{"formula": "Co2MnNiB2", "sg": "No. 42", "xc": "r2SCAN+rVV10", "average volume per atom [Å³/atom]": 8.9}
{"formula": "Cs2MoF5", "sg": "No. 123", "case": "+1.5% biaxial strain parallel to (001)", "xc": "DFT (r2SCAN)", "remark": "not the ground state", "average volume per atom [Å³/atom]": 23.6}
{"formula": "ordered PbGe0.5Si2.5", "sg": "No. 156", "xc": "DFT (LDA)", "average volume per atom [Å³/atom]": 24.6}
{"formula": "pyrite-type PbO2", "sg": "Pa-3", "xc": "HISS+SOC", "average volume per atom [Å³/atom]": 12.2, "measured": "PbO2 (P42/mnm): volume 13.87 Å³/atom (diffraction)"}
{"formula": "W5TaAl2", "sg": "No. 115", "xc": "mBEEF", "average volume per atom [Å³/atom]": 15.2}
{"formula": "aluminum monoxycarbide (Al2CO)", "sg": "No. 122", "xc": "DFT (r2SCAN)", "average volume per atom [Å³/atom]": 11.2}
{"formula": "Cs2LaBiS4", "sg": "P2/m", "xc": "PBEsol+D3(BJ)", "average volume per atom [Å³/atom]": 29.4}
{"formula": "Ca4BiSe2I", "sg": "No. 139", "xc": "DFT-PBEsol", "average volume per atom [Å³/atom]": 29.2}
{"formula": "Cd4Zn3S5Te2", "sg": "R3m", "xc": "PET-OMat-S+D3(BJ) (machine-learned potential)", "average volume per atom [Å³/atom]": 25.0}
{"formula": "ordered Hf0.75Ti0.25P", "sg": "No. 156", "xc": "BLYP", "average volume per atom [Å³/atom]": 18.3}
{"formula": "Nb3Fe3Ni3InGa2", "sg": "Imm2", "xc": "hybrid DFT (HSE06)", "average volume per atom [Å³/atom]": 13.9}
{"formula": "BaGaBO3F2", "sg": "No. 176", "xc": "PET-MAD-S 1.6+D3(BJ) (machine-learned potential)", "average volume per atom [Å³/atom]": 12.2, "measured": "volume 12.54 Å³/atom (diffraction)"}
{"formula": "CdAlSbS", "sg": "No. 160", "xc": "MS-PBEl", "average volume per atom [Å³/atom]": 27.9}
{"formula": "Nb2RuAl3", "sg": "R-3m", "xc": "DFT (LDA)", "average volume per atom [Å³/atom]": 15.0}
{"formula": "CdZnS2", "sg": "P3m1", "case": "+1% biaxial strain in the (0001) plane", "xc": "Stillinger-Weber (force field)", "average volume per atom [Å³/atom]": 22.4}
{"formula": "Sn2PbGeSe2Te2", "sg": "Pm", "case": "-1.6% biaxial strain in the (001) plane", "xc": "r2SCAN+rVV10", "average volume per atom [Å³/atom]": 28.5}
{"formula": "Cu2CdSnS2Te2", "sg": "Fmm2", "case": "at 1 GPa", "xc": "r2SCAN+SOC", "average volume per atom [Å³/atom]": 25.0}
{"formula": "Bi2S2Se", "sg": "No. 166", "xc": "r2SCAN+D3(BJ)", "average volume per atom [Å³/atom]": 27.1}
{"formula": "Ta6CN2", "sg": "No. 149", "xc": "PET-OMAD-S (machine-learned potential)", "average volume per atom [Å³/atom]": 13.2}
{"formula": "Pb2SSe", "sg": "R-3m", "xc": "PET-OMAD-S (machine-learned potential)", "average volume per atom [Å³/atom]": 27.1}
{"formula": "ScAl3N4", "sg": "P3m1", "case": "-1% biaxial strain in the (0001) plane", "xc": "DFT-PBEsol", "average volume per atom [Å³/atom]": 11.2}
{"formula": "W3V", "sg": "No. 225", "xc": "HISS", "average volume per atom [Å³/atom]": 15.0}
{"formula": "LaPt2Al", "sg": "No. 166", "xc": "r2SCAN+SOC", "average volume per atom [Å³/atom]": 20.9}
{"formula": "chalcostibite copper antimony disulfide", "case": "[100] axis strained uniaxially by +1.5%", "xc": "PET-MAD-S 1.6 (machine-learned potential)", "average volume per atom [Å³/atom]": 21.2, "measured": "unstrained CuSbS2 (Pnma): volume 20.69 Å³/atom (diffraction)"}